NpMn2 (Fd-3m): theory against experiment

Net moment
- lab: 0.133 μB (saturation moment per atom, Laves phase, polycrystal, 5 K, extrapolated to saturation)
- lab: 0.13 μB (saturation moment per atom, cubic Laves phase (MgCu2 type), magnetization)
- calculated, DFT-r2SCAN: 0.62 μB/atom

Volume
- lab: 15.75 Å³/atom (diffraction)
- calculated, DFT-r2SCAN: 17.24 Å³/atom